PBE+D3(BJ) gives ordered Mo0.5W0.5Se2 (space group P-6m2) a mass density of 8.197 g/cm3, an avg. NN distance rNN of 2.533 Å, a lattice parameter a of 3.288 Å, a lattice parameter c of 12.89 Å and an average nearest-neighbor distance at the 6-coordinate Mo site of 2.529 Å.
DFT (PBEsol) predicts that Pb2ZnN2 (space group I4/mmm) has a mass density of 9.446 g/cm3, an avg. NN distance rNN of 2.015 Å, a lattice parameter a of 3.878 Å, a lattice parameter c of 11.87 Å and an average nearest-neighbor distance at the 2-coordinate Zn site of 1.837 Å.
r2SCAN+D3(BJ) predicts that Al3B5P8 (space group P3m1) has a mass density of 2.725 g/cm3, an avg. NN distance rNN of 2.050 Å, a lattice parameter a of 3.270 Å, a lattice parameter c of 25.19 Å and an avg. 1NN shell distance (P site) of 2.131 Å.
DFT (PBEsol) gives CoPtNi2 (space group R-3m) a mass density of 12.97 g/cm3, an avg. NN distance rNN of 2.468 Å, a lattice parameter a of 2.591 Å, a lattice parameter c of 24.54 Å and an average nearest-neighbor distance at the 12-coordinate Co site of 2.509 Å.
DFT (PBEsol) predicts that W2GeSiO8 (space group P3m1) has a mass density of 3.783 g/cm3, an avg. NN distance rNN of 1.732 Å, a lattice parameter a of 5.460 Å, a lattice parameter c of 10.14 Å and an average nearest-neighbor distance at the 4-coordinate W site of 1.857 Å.
DFT (PBE) gives Y2Sc2InN5 (space group I4/mmm) a mass density of 5.683 g/cm3, an avg. NN distance rNN of 2.285 Å, a lattice parameter a of 3.360 Å, a lattice parameter c of 23.43 Å and an average nearest-neighbor distance at the 2-coordinate In site of 2.278 Å.
DFT (PBE) gives FeB-type zirconium monosilicide a mass density of 5.577 g/cm3, an avg. NN distance rNN of 2.610 Å, a lattice parameter a of 7.018 Å, a cell parameter along the b axis of 3.804 Å, a lattice parameter c of 5.322 Å and an average nearest-neighbor distance at the 7-coordinate Zr site of 2.793 Å. In the lab, it shows a density of 5.65 g/cm³ (FeB type, x-ray) and a = 6.993, b = 3.784, c = 5.3 Å (powder, Debye-Scherrer XRD, on the paper's own axes).
r2SCAN meta-GGA gives Ga2Pb (space group P-3m1) a mass density of 8.114 g/cm3, an avg. NN distance rNN of 2.826 Å, a lattice parameter a of 3.615 Å, a lattice parameter c of 6.270 Å and an average nearest-neighbor distance at the 3-coordinate Ga site of 2.692 Å.
DFT (PBE) predicts that Cu3Zn2Al (space group P4/mmm) has a mass density of 7.403 g/cm3, an avg. NN distance rNN of 2.561 Å, a lattice parameter a of 2.981 Å, a lattice parameter c of 8.792 Å and an avg. 1NN shell distance (Cu site) of 2.725 Å.
DFT (PBE) gives Rb5Hg3 (space group P3m1) a mass density of 3.379 g/cm3, an avg. NN distance rNN of 3.720 Å, a lattice parameter a of 5.064 Å and an avg. 1NN shell distance (Hg site) of 3.445 Å.
DFT (PBE) gives ordered Ga0.25Sc0.75N (space group P-6m2) a mass density of 4.138 g/cm3, an avg. NN distance rNN of 2.117 Å, a lattice parameter a of 3.667 Å, a lattice parameter c of 8.981 Å and an average nearest-neighbor distance at the 4-coordinate Sc site of 2.143 Å.
PBE+D3(BJ) predicts that antimony sulfide (space group P-3m1) has a mass density of 4.672 g/cm3, an avg. NN distance rNN of 2.702 Å, a lattice parameter a of 3.874 Å, a lattice parameter c of 9.290 Å and an average nearest-neighbor distance at the 6-coordinate Sb site of 2.765 Å. As measured, Sb2S3 (orthorhombic, Pnma) has a density of 4.64 g/cm³.
DFT (PBEsol) predicts that EuMg2Bi2 (space group P-3m1) has a mass density of 6.830 g/cm3, an avg. NN distance rNN of 2.998 Å, a lattice parameter a of 4.766 Å, a lattice parameter c of 7.644 Å and an average nearest-neighbor distance at the 6-coordinate Eu site of 3.317 Å. When it is measured, a = 4.772, c = 7.837 Å (173 K, diffraction).
PBE+D3(BJ) gives rhodium diselenide (space group P-3m1) a mass density of 7.651 g/cm3, an avg. NN distance rNN of 2.485 Å, a lattice parameter a of 3.634 Å, a lattice parameter c of 4.950 Å and a shortest interatomic distance involving Rh of 2.485 Å. Measurements on RhSe2 (pyrite, Pa-3) find a density of 8.012 g/cm³ (powder, X-ray density).
PBE+D3(BJ) gives wurtzite germanium carbide (initial structure: wurtzite) a mass density of 5.881 g/cm3, an avg. NN distance rNN of 1.977 Å, a lattice parameter a of 3.225 Å, a lattice parameter c of 5.307 Å and a shortest interatomic distance involving Ge of 1.977 Å.
DFT (PBE) gives indium(III) nitride (space group P6_3/mmc) a mass density of 7.928 g/cm3, an avg. NN distance rNN of 2.374 Å, a lattice parameter a of 3.280 Å, a lattice parameter c of 11.59 Å and an average nearest-neighbor distance at the 6-coordinate In site of 2.384 Å. Experimentally, InN (P63mc) has a density of 6.88 g/cm³.